| Formula | Symmetry | Case | Functional | Remark | Result | observed |
|---|---|---|---|---|---|---|
| ordered Si0.5Ge0.5 | P63mc | (10-10)-plane biaxial strain: +0.5% | HSE | - | unit-cell parameter c 12.93 angstrom; mass density 3.884 g/cm3; mean nearest-neighbour (NN) spacing 2.403 angstrom; minimum distance from Ge to its nearest neighbors 2.403 angstrom; d_max from Ge to its first coordination shell 2.429 angstrom; out-of-plane strain ε⊥ for the (10-10) orientation -0.215 % | - |
| Hf3O | R-3c | - | r²SCAN | doubtful: two programs disagree under PBEsol | unit-cell parameter c 15.29 angstrom | - |
| Pd2AuIn4 | C2/m | - | GGA-PBEsol | - | unit-cell parameter c 9.818 angstrom; mass density 9.755 g/cm3; mean nearest-neighbour (NN) spacing 2.725 angstrom; lattice parameter β (conventional cell) 104.3 deg; minimum distance from Au to its nearest neighbors 2.761 angstrom; d_max from Au to its first coordination shell 2.849 angstrom | - |
| ordered GaP0.6Sb0.4 | R3m | +1.6% uniaxial strain parallel to [11-20] | GGA-PBEsol | - | unit-cell parameter c 49.51 angstrom; mass density 4.840 g/cm3; mean nearest-neighbour (NN) spacing 2.410 angstrom; minimum distance from Ga to its nearest neighbors 2.345 angstrom; d_max from Ga to its first coordination shell 2.642 angstrom; average lateral strain -0.410 % | - |
| Zn4InGaO7 | P63/mmc | -3.6% biaxial strain in the (11-20) plane | r²SCAN | - | unit-cell parameter c 31.65 angstrom; mass density 6.256 g/cm3; mean nearest-neighbour (NN) spacing 1.935 angstrom; minimum distance from Ga to its nearest neighbors 1.891 angstrom; d_max from Ga to its first coordination shell 1.924 angstrom; out-of-plane strain ε⊥ for the (11-20) orientation 4.266 % | unstrained Zn4InGaO7 (P63/mmc): a = 3.285, c = 32.906 Å (single crystal, single-crystal XRD) |
| RbLaIn2Cl6 | R3 | (10-10)-plane biaxial strain: +1.6% | r²SCAN | - | unit-cell parameter c 19.48 angstrom; mass density 3.049 g/cm3; mean nearest-neighbour (NN) spacing 2.886 angstrom; minimum distance from La to its nearest neighbors 2.775 angstrom; d_max from La to its first coordination shell 2.833 angstrom; out-of-plane strain ε⊥ for the (10-10) orientation -2.140 % | - |
| MgSe | P42/mnm | (100)-plane biaxial strain: +0.8% | r²SCAN | - | unit-cell parameter c 4.305 angstrom; mass density 3.128 g/cm3; mean nearest-neighbour (NN) spacing 2.560 angstrom; minimum distance from Se to its nearest neighbors 2.560 angstrom; d_max from Se to its first coordination shell 2.595 angstrom | unstrained MgSe (phase not stated): density = 4.21 g/cm³ |
| Ca4AsSbO | I4mm | (100)-plane biaxial strain: -0.8% | HSE | - | unit-cell parameter c 16.03 angstrom; mass density 3.671 g/cm3; mean nearest-neighbour (NN) spacing 2.612 angstrom; minimum distance from Sb to its nearest neighbors 3.159 angstrom; d_max from Sb to its first coordination shell 3.314 angstrom; out-of-plane strain ε⊥ for the (100) orientation 0.386 % | - |
| Ba3Lu4O9 | R3 | (10-10)-plane biaxial strain: +1.2% | r²SCAN | - | unit-cell parameter c 25.16 angstrom; mass density 7.948 g/cm3; mean nearest-neighbour (NN) spacing 2.279 angstrom; minimum distance from O to its nearest neighbors 2.160 angstrom; d_max from O to its first coordination shell 2.375 angstrom; out-of-plane strain ε⊥ for the (10-10) orientation -0.825 % | unstrained Ba3Lu4O9 (R3): a = 6.03, c = 24.753 Å (diffraction) |
| CuIn3Sb2Te2 | P-4m2 | -3% uniaxial strain parallel to [100] | r²SCAN | - | unit-cell parameter c 12.90 angstrom; mass density 5.816 g/cm3; mean nearest-neighbour (NN) spacing 2.726 angstrom; minimum distance from Cu to its nearest neighbors 2.593 angstrom; d_max from Cu to its first coordination shell 2.615 angstrom; average lateral strain 0.887 % | - |
| La4SnSe3 | I4/mmm | -0.8% uniaxial strain parallel to [100] | r²SCAN | - | unit-cell parameter c 12.50 angstrom; mass density 6.248 g/cm3; mean nearest-neighbour (NN) spacing 3.092 angstrom; minimum distance from Se to its nearest neighbors 3.081 angstrom; d_max from Se to its first coordination shell 3.126 angstrom; average lateral strain 0.085 % | - |
| Mg2Y3Sc | P4/mmm | -1.5% uniaxial strain parallel to [100] | r²SCAN | - | unit-cell parameter c 12.40 angstrom; mass density 3.539 g/cm3; mean nearest-neighbour (NN) spacing 3.321 angstrom; minimum distance from Y to its nearest neighbors 3.310 angstrom; d_max from Y to its first coordination shell 4.244 angstrom; average lateral strain 0.590 % | - |
| Li2SiSSe2 | Imm2 | - | HSE | doubtful: two programs disagree under PBEsol | unit-cell parameter c 5.847 angstrom | - |
| Sc2ZnGeN4 | I-4 | (110)-plane biaxial strain: +0.8% | r²SCAN | - | unit-cell parameter c 9.426 angstrom; mass density 4.551 g/cm3; mean nearest-neighbour (NN) spacing 1.959 angstrom; minimum distance from N to its nearest neighbors 1.883 angstrom; d_max from N to its first coordination shell 2.111 angstrom; out-of-plane strain ε⊥ for the (110) orientation -0.788 % | - |
| Be5STe4 | R3m | -1% biaxial strain in the (10-10) plane | HSE | - | unit-cell parameter c 46.96 angstrom; mass density 4.788 g/cm3; mean nearest-neighbour (NN) spacing 2.316 angstrom; minimum distance from Te to its nearest neighbors 2.386 angstrom; d_max from Te to its first coordination shell 2.419 angstrom; out-of-plane strain ε⊥ for the (10-10) orientation 0.542 % | - |
| W2B | I4/mcm | +3% uniaxial strain parallel to [100] | r²SCAN | - | unit-cell parameter c 4.709 angstrom; mass density 16.87 g/cm3; mean nearest-neighbour (NN) spacing 2.375 angstrom; minimum distance from W to its nearest neighbors 2.385 angstrom; d_max from W to its first coordination shell 3.060 angstrom; average lateral strain -0.834 % | unstrained W2B (I4/mcm): a = 5.564, c = 4.74 Å (tabulated value quoted from Samsonov et al.), density = 17.13 g/cm³ (X-ray density) |